[r²SCAN] PdCo2Si6 (P-3m1): ΔEf = -0.34 eV/atom
[r²SCAN] Ta (Im-3m): bulk modulus B0 = 203 GPa [expt.: bulk modulus = 193 GPa]
[MACE-MPA-0 (machine-learned potential)] Pt3Bi2Se2 (I213): ΔEf = -0.33 eV/atom
[RPBE] α-PbO2-type stannic oxide (Pbcn, #60): theoretical Eg^dir = 1.426 eV [expt.: SnO2 (Pbcn): band gap = 3.74 eV (film, optical transmission)]
[vdW-DF-cx] HfSnS4 (P-3m1, #164), +2.4% biaxial strain in the (0001) plane: E_strain = 12.06 meV atom⁻¹, mean in-plane stress (negative in compression) = 3.488 GPa
[PET-OMat-S+D3(BJ) (machine-learned potential)] ZrSnS4 (P-3m1): volume per atom = 22.2 Å³/atom
[PET-MAD-S 1.6+D3(BJ) (machine-learned potential)] Ga4TeSe3 (P3m1, #156), -3% biaxial strain in the (0001) plane (remark: without LO-TO splitting): highest Γ-point phonon frequency = 315 1/cm
[MACE-MPA-0 (machine-learned potential)] Hf2ZrNbO8 (C222): GH = 43.10 GPa, isotropic Young's modulus in the Voigt–Reuss–Hill (VRH) scheme = 117.8 GPa, VRH Poisson's ratio = 0.367, speed of sound (longitudinal, polycrystalline) = 5.610 km/s, transverse acoustic velocity vT in polycrystalline form = 2.571 km/s, Debye temperature from elastic constants = 356.2 K
[GGA-PBE] ScAlO3 (Cm) (remark: doubtful: it includes the strain energy of another functional's geometry): ΔEf = -3.10 eV/atom
[r²SCAN] Mg4As2Se (P-6m2, #187): average electron effective mass = 0.16 mₑ
[MACE-MPA-0 (machine-learned potential)] TaMoN2 (Imm2, #44) (remark: without LO-TO splitting): highest Γ-point phonon frequency = 530 1/cm
[GW (G0W0 from PBE)] AlInGa2O6 (P-3m1, #164): theoretical VBM–CBM gap = 3.82 eV
[GGA-PBE] WNbAlN3 (P-62m, #189): volumetric mass density = 8.802 g/cc, nearest-neighbor distance averaged over all atoms = 1.960 Å, lattice constant a = 5.057 Å, lattice constant c = 5.891 Å
[DFT-LDA] wurtzite aluminum antimonide (P63mc, #186), -2.25% uniaxial strain along [0001]: theoretical Eg^dir = 0.709 eV [expt.: unstrained AlSb (zincblende, F-43m): smallest direct gap = 2.39 eV (0 K)]
[DFT-LDA] tin(IV) nitride (I-43d, #220) (remark: doubtful: the gap is so narrow that the bands may be inverted): average electron effective mass = 0.13 mₑ
[GGA-PBEsol] Zn4HfSiO8 (I-4, #82) (remark: doubtful): harmonic average of the effective mass of holes over crystal directions = 3.402 mₑ
[GGA-PBE] Ti4VCN4 (R3m, #160), -1% uniaxial strain along [0001]: volume per atom = 9.5 Å³/atom
[GGA-PBE] GeCdZn4O6 (Cm, #8): harmonic average of the effective mass of holes over crystal directions = 2.388 mₑ
[GGA-PBEsol] MgCdHgSe3 (P3m1), +0.8% biaxial strain in the (11-20) plane (remark: doubtful: the gap is so narrow that the bands may be inverted): average electron effective mass = 0.04 mₑ
[WC] Ti3V2N5 (Immm, #71): DOS near EF (about ±0.2 eV) = 0.629 states/eV per atom
[GGA-PBEsol] Ga4AlAs5 (Imm2), -1.5% uniaxial strain along [100]: first-shell Ga bond distance (max.) = 2.466 Å, avg. transverse strain εT = 0.366 %
[r²SCAN] SrCa3Si8 (C222), -1.2% uniaxial strain along [010]: DOS near EF (about ±0.4 eV) = 0.261 states/eV per atom, E_strain = 1.349 meV atom⁻¹, applied uniaxial stress (σ > 0 for tension) = -1.754 GPa
[GGA-PBEsol] HfO2 (Pca21), +2% uniaxial strain along [100], other dimensions held: harmonic average of the effective mass of holes over crystal directions = 1.957 mₑ, E_strain = 5.241 meV atom⁻¹, applied uniaxial stress (σ > 0 for tension) = 7.284 GPa
[RPBE] Mg2Cd2Zn3Se7 (R3m, #160): average electron effective mass = 0.12 mₑ
[GGA-PBE] PtCoSi4 (R-3m, #166): ΔEf = -0.44 eV/atom
[GGA-PBE] Ag2CuIn3Sn2 (Pm), +1.5% shear strain between [010] and [100]: nearest-neighbor distance averaged over all atoms = 2.759 Å, shortest Ag–neighbor distance in the first coordination shell = 2.815 Å, first-shell Ag bond distance (max.) = 3.284 Å
[GGA-PBEsol] YSc2InN4 (I-4m2, #119), -2% uniaxial strain along [110] (remark: doubtful): static relative permittivity = 64.2
[DFT-LDA] chromium trichloride, nanosheet, +2% biaxial strain in its plane: magnetization M = 0.75 μB per atom
[GGA-PBEsol] TaNbWC3 (P3m1, #156), -0.75% uniaxial strain along [0001]: volume per atom = 10.7 Å³/atom
[SCAN] TaWCo6 (P4/mmm, #123) (remark: doubtful): magnetization M = 0.32 μB per atom
[r²SCAN] HfCr2N3 (I4/mmm, #139), on the lattice of HfTi2N3: magnetization M = 0.96 μB per atom
[RPBE] rock-salt lithium hydride: theoretical Eg^dir = 3.171 eV